{"formula": "LaNiPt4", "sg": "No. 65", "xc": "SevenNet-l3i5 (machine-learned potential)", "bulk modulus [GPa]": 163}
{"formula": "TiV4Si3(101) surface", "sg": "No. 140", "case": "10.6 Å thick film", "xc": "PET-OMAD-S (machine-learned potential)", "surface energy [J/m²]": 2.3}
{"formula": "CoNiSi2", "sg": "Pmc21", "case": "(010) surface, 11.5 Å film", "xc": "DFT-LDA", "density of states within about 0.2 eV of the Fermi level [states/eV per atom]": 0.491}
{"formula": "Cs2TeI6", "sg": "Fm-3m", "case": "(111) surface, 13.4 Å film", "xc": "GGA-PBEsol", "surface energy [J/m²]": 0.1}
{"formula": "1T-PtSSe", "case": "free-standing 2D crystal, 1-layer slab", "xc": "DFT-LDA", "remark": "doubtful", "ionization potential [eV]": 5.8}
{"formula": "Ru2GeSi", "sg": "P21", "xc": "GGA-PBE", "remark": "doubtful: the gap is so narrow that the bands may be crossed or inverted", "computed smallest direct gap [eV]": 0.274, "observed": "RuSi0.5Ge0.5 (alloy, P213): band gap 0.2 eV (electrical transport)"}
{"formula": "LiMg14Sn", "sg": "Amm2", "case": "neutral Mg vacancy (site 6 of 7), 32-atom cell", "xc": "GGA-PBE", "density of states within about 0.4 eV of the Fermi level [states/eV per atom]": 0.389}
{"formula": "CdCo2O4 spinel", "xc": "PET-OMat-S (machine-learned potential)", "volume [Å³ per atom]": 11}
{"formula": "InGa3Se3S", "sg": "No. 156", "xc": "PBE+D3(BJ)", "lattice constant a [Å]": 3.784, "lattice constant c [Å]": 16.05}
{"formula": "Ba2BiSb2(001) surface", "sg": "No. 71", "case": "5.0 Å thick film", "xc": "GGA-PBEsol", "computed band gap [eV]": 0.0}
{"formula": "SnGeSSe", "sg": "No. 11", "xc": "DFT-LDA", "remark": "doubtful: it includes the strain energy of another functional's geometry", "formation energy [eV per atom]": -0.4}
{"formula": "WMoS2Te2", "sg": "Pm", "case": "sheet, 1 layer", "xc": "PBE+D3(BJ)", "work function [eV]": 4.8}
{"formula": "TiTaGe2Si2", "sg": "No. 5", "xc": "GGA-PBEsol", "lattice constant a [Å]": 4.869, "lattice constant b [Å]": 8.417, "lattice constant c [Å]": 4.978, "density [g/cm³]": 8.026, "mean distance to the nearest neighbour [Å]": 2.573, "β of the conventional cell [°]": 119.2}
{"formula": "CoRhAl(11-20) surface", "sg": "No. 156", "case": "4.0 Å thick film", "xc": "AM05", "computed band gap [eV]": 0.0}
{"formula": "HfZrN2", "sg": "P3m1", "xc": "WC", "remark": "doubtful: it includes the strain energy of another functional's geometry", "formation energy [eV per atom]": -1.9}
{"formula": "ordered Sc0.5Al0.5N(010) surface", "sg": "No. 12", "case": "4.5 Å thick film", "xc": "GGA-PBE", "computed band gap [eV]": 0.4}
{"formula": "WMoGe2Si2", "sg": "No. 99", "case": "neutral Mo monovacancy, 24-atom supercell", "xc": "GGA-PBE", "density of states within about 0.4 eV of the Fermi level [states/eV per atom]": 0.242}
{"formula": "hexagonal Li3P", "case": "Si-for-P substitution, (0001)-oriented, in-plane biaxial strain of +2%, 1 of 18 sites doped", "xc": "AM05", "remark": "doubtful", "net spin moment of the cell [μB]": 0.469, "largest spin moment on one atom [μB]": 0.148}
{"formula": "AuI", "sg": "P42/ncm", "case": "sheet, 1 layer", "xc": "r2SCAN+rVV10", "hole mass (harmonic mean over directions) [m_e]": 0.410}
{"formula": "MgHg3ZnTe5(100) surface", "sg": "No. 44", "case": "9.1 Å thick film", "xc": "GGA-PBEsol", "surface energy [J/m²]": 0.2}
{"formula": "CdHfCl6", "sg": "No. 146", "case": "free-standing 2D crystal, 2L", "xc": "PBE+D3(BJ)", "mean distance to the nearest neighbour [Å]": 2.490, "height between the outermost atoms [Å]": 8.829, "mean spacing of the layers [Å]": 5.933}
{"formula": "NaPb(110) surface", "sg": "No. 123", "case": "11.9 Å thick film", "xc": "PBE+SOC", "remark": "doubtful: it includes the strain energy of another functional's geometry", "surface energy [J/m²]": 0.3}
{"formula": "Ga6Al2TeSe7", "sg": "No. 156", "case": "Si-for-Al substitution (site 2 of 2), 16.7% Si doping", "xc": "r2SCAN+D3(BJ)", "remark": "doubtful: the moment doesn't fit the electron count, so bands are partly filled on this k-mesh", "net spin moment of the cell [μB]": 0.533, "largest spin moment on one atom [μB]": 0.087}
{"formula": "PtSeTe", "sg": "No. 156", "case": "neutral Pt on the Se site, 27-atom supercell, elemental reference states", "xc": "PET-OMAD-S (machine-learned potential)", "formation energy [eV]": 1.3}